DFT results

With PBEsol, we obtain for a rhombohedral Cd5S2SeTe2(11-20) slab (No. 160) (8.7 Å thick film) an ionization potential (IP) of 5.54 eV.
Calculations on a (010)-oriented film of CoFe2 (slab thickness ca. 8 Å, Miller indices {110} in the underlying cubic lattice, Ru substitution at the outermost Fe positions) with LDA yield a vacuum work function of 5.39 eV.
With r2SCAN0, we obtain for Cd3PbSn2S6 (Pm) (remark: doubtful: it includes the strain energy of another functional's geometry) an alloy formation enthalpy from the P21/m parent compounds Pb2SnS3 and Cd2SnS3 of 27.93 meV per atom.
With HSE06@PBE, we obtain for the (11-20) surface of InAlSb2 (P3m1) (8.9 Å film) an ionization potential (IP) of 5.17 eV.
Calculations on an orthorhombic PtHfSi(010) slab (No. 62) (5.8 Å thick film) with PET-OMat-S (machine-learned potential) yield a surface energy σ of 2.11 J m-2.
With r2SCAN+SOC, we obtain for an orthorhombic SnGe(100) slab (No. 69) (8.2 Å thick film) a vacuum work function of 4.28 eV.
With PBEsol, we obtain for an O_{i}^{×} center in alpha-cristobalite germanium dioxide (24-atom simulation cell) a calculated largest spacing between adjacent energy levels near the Fermi level of 2.433 eV and a calculated gap between the highest occupied and lowest unoccupied levels of 2.433 eV. In experiments on undoped GeO2 (rutile, P42/mnm), the band gap is 4.68 eV.
With PBEsol, we obtain for a V_{Mg}^{×} center in trigonal ZnMgTe2 (No. 156) (36-atom simulation cell) a mean outward displacement of first-shell atoms from the defect site of -0.301 Å and a maximum host-atom displacement Δr_max of 0.343 Å.
Calculations on rorisite (CaFCl) with PET-MAD-S 1.6 (machine-learned potential) yield a V/N of 17.2 Å3/atom. In the lab, CaFCl (P4/nmm) shows a volume of 17.23 Å³/atom (diffraction).
With PET-OMAD-S+D3(BJ) (machine-learned potential), we obtain for an As_{In}^{×} center (next to 1 As and 3 P) in monoclinic Ga2In3P3As2 (No. 8) (30-atom supercell, referenced to the pure elements) a formation energy E_f of 1.66 eV.
With rSCAN, we obtain for a Sc_{La} center in B2 HgLa (1 out of 16) (remark: doubtful) a density of states N(E) averaged over approximately EF ± 0.4 eV of 1.065 states/eV per atom.
Calculations on a NaCl-type sodium iodide(001) slab (12.8 Å thick film) with PBEsol yield a conduction band minimum below the vacuum level of 2.25 eV. Measurements on NaI (Fm-3m) find an electron affinity of 1.5 eV.
With AM05, we obtain for a neutral Nb vacancy in TiNbSi4 (Amm2) (30-atom cell) a density of states N(E) averaged over approximately EF ± 0.4 eV of 0.307 states/eV per atom.
With LDA, we obtain for a monoclinic B2NAs(010) slab (No. 12) (6.6 Å thick film) an ionization potential (IP) of 5.17 eV.
Calculations on a V_{Te}^{×} center (site 1 of 2) in monoclinic Ge4SSeTe2 (No. 6) (32-atom supercell, referenced to the pure elements) with PW91 (remark: doubtful: it includes the strain energy of another functional's geometry) yield a formation energy E_f of 1.82 eV.
With MACE-MPA-0 (machine-learned potential), we obtain for a Cd_{i}^{×} center in cubic In4CdZnO8 (No. 216) (28-atom supercell, referenced to the pure elements) a formation energy E_f of 2.76 eV.
With HSE06@PBE, we obtain for a sheet of WSSe (Cm) (1 layer) a calculated lowest direct band-gap energy E_dir of 2.231 eV. Measurements on WSSe (alloy, P63/mmc) find an optical gap of 1.77 eV (1 layer, micro-photoluminescence peak).
Calculations on a monoclinic Al4Li9(001) slab (No. 12) (10.3 Å thick film) with r2SCAN+D3(BJ) yield a vacuum work function of 2.83 eV.
Calculations on tetragonal NbGaPb2O6 (No. 123) with PBEsol yield a V/N of 12.5 Å3/atom.
With r²SCAN, we obtain for orthorhombic HfZrO4 (HZO) (No. 50) an a-axis length of 5.069 Å, a length of lattice vector b of 5.198 Å and a unit cell dimension c of 5.065 Å.
Calculations on the (010) surface of BaNCSCl (P21/m) (6.9 Å film) with HSE06@PBE yield a calculated energy band gap of 4.97 eV.
Calculations on a Ge_{Al} center (site 3 of 3) in monoclinic GaAl3O6 (No. 8) (1 out of 12) with r²SCAN yield a cell spin magnetic moment of 1 μ_B and a largest atomic spin magnetic moment of 0.168 μ_B.
Calculations on a sheet of TaSnS2Se2 (Pm) (1 layer) with r2SCAN+D3(BJ) yield a density of states N(E) averaged over approximately EF ± 0.2 eV of 0.383 states/eV per atom.
With PBE, we obtain for an Al_{Cu}^{×} center in rhombohedral CuAl (No. 166) (32-atom cell, Al-rich growth conditions) a formation energy E_f of 0.01 eV.
Calculations on a (110)-oriented film of Au (gold) (t ≈ 9 Å, outermost Au atoms replaced with Ni) with PBEsol yield a vacuum work function of 4.78 eV.
Calculations on a tetragonal TiZrSr2O6(100) slab (No. 87) (11.2 Å thick film) with rigid-ion Morse (force field) yield a surface energy σ of 1.73 J m-2.
Calculations on a neutral Se-on-Te antisite in a sheet of InGaSeTe (36-atom cell, from the pure elements) with PET-MAD-S 1.6+D3(BJ) (machine-learned potential) yield a formation energy E_f of -0.65 eV.
With LDA, we obtain for TiPd2PtSi3Ge (Pm) (remark: doubtful: it includes the strain energy of another functional's geometry) an E_form of -0.53 eV atom⁻¹.
With BLYP, we obtain for a V_{Mg}^{×} center in chalcopyrite magnesium silicon arsenide (No. 122) (32-atom simulation cell) a calculated largest spacing between adjacent energy levels near the Fermi level of 1.495 eV and a calculated gap between the highest occupied and lowest unoccupied levels of 0.000 eV. In the lab, undoped MgSiAs2 (I-42d) shows an optical gap of 1.83 eV (at an unstated temperature).
Calculations on the (110) surface of zinc-blende GaP (F-43m) (7.8 Å film) with PBE yield an ionization potential (IP) of 5.37 eV. Experiment gives it an ionisation energy of 5.98 eV (single crystal, (110) face, 1x1 surface).
With PBEsol, we obtain for monoclinic W2MoZrTe8 (No. 6) a density of states N(E) averaged over approximately EF ± 0.4 eV of 0.492 states/eV per atom.
Calculations on NiAs-type SnCu (P63/mmc) with LDA yield an E_form of -0.07 eV atom⁻¹.